Simulation summary

At the PBEsol level, intermetallic Ru3CuGa4 (space group R-3m) (at 12 GPa) shows a volume of 12.7 Å³ per atom.

At the r²SCAN+rVV10 level, MoPt2Se6 (space group C2/m) shows a volume of 21.6 Å³ per atom.

At the PBEsol level, RuPt2AgAl4 (space group Pmmm) shows a volume of 14.3 Å³ per atom.

At the r2SCAN level, intermetallic Mo4Rh8Co3Ir (space group Cm) shows a volume of 13.6 Å³ per atom.

At the r2SCAN level, Y2ZnSnO6 (yttrium zinc tin oxide) (space group C2/m) (at 7.5 GPa) shows a volume of 11.9 Å³ per atom.

At the PBEsol level, intermetallic WMnPd4 (space group P4/mmm) (remark: not the ground state) shows a volume of 14.5 Å³ per atom.

At the rev-vdW-DF2 level, CaSbSe3 (space group R-3) shows a volume of 29.7 Å³ per atom.

According to r2SCAN, Cu3AgPb2Te6 (space group P1) has a volume of 30.9 Å³ per atom.

At the r2SCAN level, Ba2Ge2AsP3 (space group C2) (+0.8% uniaxial strain along [001]) shows a volume of 26.6 Å³ per atom.

According to MACE-MPA-0+D3(BJ) (machine-learned potential), S (space group P3_221) (at 0.5 GPa) has a volume of 24.7 Å³ per atom. Experimentally, S (Fddd) at ambient pressure has a volume of 25.52 Å³/atom (diffraction).

According to SCAN+rVV10, TaCo3Si5 (tantalum cobalt silicide) (space group I-4m2) has a volume of 13.2 Å³ per atom.

According to MS-PBEl, intermetallic Y4Co4Ga (space group C2/m) has a volume of 19.0 Å³ per atom.

At the r2SCAN level, NaAuTe2 (sodium gold telluride) (space group C2/m) shows a volume of 31.7 Å³ per atom.

According to r2SCAN, intermetallic Ni6Ga2Cd (space group C2/m) has a volume of 12.1 Å³ per atom.

At the r2SCAN level, CdZnSi2O6 (space group P3m1) shows a volume of 10.3 Å³ per atom.

According to HSE06+D3(BJ), C23H12F3NO6S4 (space group P-1) (at 2 GPa) (remark: doubtful: the cell isn't fully relaxed) has a volume of 10.0 Å³ per atom. Measurements on C23H12F3NO6S4 (P-1) at ambient pressure find a volume of 12.19 Å³/atom (300 K, diffraction).